Simulation summary

We ran r2SCAN on Dy5Ge3C [P63/mcm, hexagonal] and found that its wavelength of the dip in reflectivity is 660 nm and its reflectance at the local minimum of the reflection spectrum is 40 %.
When Pt2AgGa [P4/mmm, tetragonal] is calculated with r2SCAN, the E_f is -0.4 eV per atom.
When Ir2Zn5 [C2/c, monoclinic] is calculated with r2SCAN, the unscreened intraband plasma energy is 4.13 eV, the minimum unscreened plasma energy over polarizations is 3.21 eV, the lowest-energy plasmon is 16.38 eV, the Q_LSP (−ε′/ε″) at 633 nm is 0.07, the solar absorptance of an opaque sample is 42 % and the visible transmittance T_vis at a film thickness of 10 nm is 25 %.
When C10H12N2O2 [P21] is calculated with r2SCAN+rVV10, the cell volume per atom is 8 Å3/atom.
We ran r2SCAN on Zn2GeS4 [I-42m] and found that its electric field gradient Vzz at Zn is 0.66 ×10²¹ V/m², its asymmetry parameter of the electric field gradient at Zn is 0.00, its magnitude of e²qQ/h at the Zn site is 1.96 MHz, its highest Zn NQR frequency is 0.587 MHz, its electric field gradient Vzz at Ge is 0.17 ×10²¹ V/m² and its asymmetry parameter of the electric field gradient at Ge is 0.00.
We ran r2SCAN+rVV10 on Ba6P2NSe [P21/c, monoclinic] and found that its μ0M is 0.033 T and its spin polarization P at the Fermi energy is 86 %.
When Mo4Co2C [Fd-3m] is calculated with r2SCAN, the cell volume per atom is 13 Å3/atom.
When CuC3N3H4Cl [P-1, triclinic] is calculated with r2SCAN+rVV10 shifted to the HSE06 gap, the lowest photon energy with direct absorption coefficient α_dir ≥ 1 μm⁻¹ is 3.97 eV, the theoretical blueshift of the absorption onset from the bandgap is 0.20 eV, the lowest photon energy with direct absorption coefficient α_dir ≥ 10 μm⁻¹ is 4.17 eV, the 589 nm absorption coefficient due to k-conserving transitions is 0.00 per μm and the theoretical maximum power conversion efficiency of a 0.5 μm thick solar cell from direct absorption is 0.1 %.
When La5AgSn2 [I4/mmm] is calculated with r2SCAN, the magnetic moment per atom is 0.0 μ_B/atom.
When RbTlCuBr4 [P-1, triclinic] is calculated with HSE06, the theoretical direct gap Eg^dir is 1.67 eV and the theoretical band gap including spin-orbit coupling is 1.51 eV.
We ran r2SCAN+rVV10 on Ba2PbB2S6 [C2/m, monoclinic] and found that its hole effective mass along [010] is 0.38 m₀, its hole effective mass at 4 degrees from the crystallographic c direction is 0.63 m₀ and its mh at 4° to the (100) plane normal is 2.4 m₀.
When CaCrGe3 [P63/mmc] is calculated with r2SCAN (remark: metallic, and in good metals electrons carry most of the heat), the K/μ is 1.45, the longitudinal wave velocity is 5.00 km/s, the S-wave velocity VS is 3.00 km/s, the average sound speed v_avg is 3.32 km/s, the Debye temp. is 371 K and the κ_min is 0.86 W/m-K.
We ran r2SCAN+rVV10 on CaAs [P-62m, hexagonal] and found that its cell volume per atom is 26 Å3/atom. Measurements on CaAs (P-62m) find a volume of 26.39 Å³/atom (diffraction).
When NaLiMgCl4 [Imma, orthorhombic] is calculated with r2SCAN, the electron effective mass along b is 0.42 m₀, the electron effective mass along a is 0.43 m₀ and the electron effective mass along [001] is 0.45 m₀.
When Sr6P2NS [P21/c] is calculated with r2SCAN+rVV10, the electric field gradient Vzz at P is -1.87 ×10²¹ V/m², the asymmetry parameter of the electric field gradient at P is 0.60, the electric field gradient Vzz at N is -1.38 ×10²¹ V/m², the asymmetry parameter of the electric field gradient at N is 0.90, the magnitude of e²qQ/h at the N site is 0.684 MHz and the highest N NQR frequency is 0.667 MHz.
We ran r2SCAN shifted to the HSE06 gap on BaIrV2O8 [P-3, trigonal] and found that its theoretical blueshift of the absorption onset from the bandgap is 0.00 eV, its lowest photon energy with direct absorption coefficient α_dir ≥ 10 μm⁻¹ is 1.28 eV, its 589 nm absorption coefficient due to k-conserving transitions is 2.3 per μm and its theoretical maximum power conversion efficiency of a 0.5 μm thick solar cell from direct absorption is 18.4 %.
When Nb4FeBi2 [I4/mcm, tetragonal] is calculated with r2SCAN, the plasma frequency is 1.70 eV, the Fermi-surface rms average of vF is 2.28 ×10⁵ m/s, the bulk resistivity × electron mean free path is 43.2 ×10⁻¹⁶ Ω m², the ħω_p,min is 1.26 eV, the maximum Drude plasma frequency is 2.35 eV and the figure of merit ρλ along the optimal transport axis is 26.7 ×10⁻¹⁶ Ω m².
We ran r2SCAN on PdZnAl3 [Cmce, orthorhombic] and found that its 4d orbital population per Pd atom (occupied states) is 9.3, its DOS-weighted average of E − EF over occupied Pd 4d states is -4.53 eV, its 3d orbital population per Zn atom (occupied states) is 10, its DOS-weighted average of E − EF over occupied Zn 3d states is -7.52 eV, its 3p orbital population per Al atom (occupied states) is 2.3 and its DOS-weighted average of E − EF over occupied Al 3p states is -3.99 eV.
When CsSiTe3 [Cc, monoclinic] is calculated with r2SCAN+rVV10, the E_above_hull is 0.0 meV per atom, the cohesion energy is 3.20 eV per atom, the theoretical density is 4.74 g cm⁻³ and the ΔEf with SOC is -0.574 eV per atom. Measurements on CsSiTe3 (monoclinic) find a density of 4.74 g/cm³ (calculated from X-ray cell).
When CsMnCl3 [Pm-3m] is calculated with r2SCAN+U+rVV10, the electric field gradient Vzz at Cs is 0.00 ×10²¹ V/m², the electric field gradient Vzz at Mn is 0.00 ×10²¹ V/m², the electric field gradient Vzz at Cl is 10.4 ×10²¹ V/m², the asymmetry parameter of the electric field gradient at Cl is 0.00, the magnitude of e²qQ/h at the Cl site is 20.6 MHz and the highest Cl NQR frequency is 10.3 MHz.
When NbMnAs [Pnma, orthorhombic] is calculated with r2SCAN, the average Bader volume of Nb is 14.9 Å³, the average Bader volume of Mn is 11.8 Å³ and the average Bader volume of As is 18.4 Å³.
We ran r2SCAN+rVV10 shifted to the HSE06 gap on C13H18O6 [C2, monoclinic] and found that its n∞ is 1.64, its high-frequency relative permittivity is 2.69, its refractive index n (λ = 589 nm) is 1.67, its Δn(λ → ∞) is 0.112, its optical anisotropy Δn (589 nm) is 0.132 and its V-number is 35.
We ran r2SCAN on Rb3TiF8 [Cmcm, orthorhombic] and found that its hole mass parallel to the c-axis is 6.0 m₀.
We ran r2SCAN on the 197Au Mössbauer resonance in CaLaAuIn [F-43m, cubic] and found that its Au quadrupole splitting is 0.00 mm/s.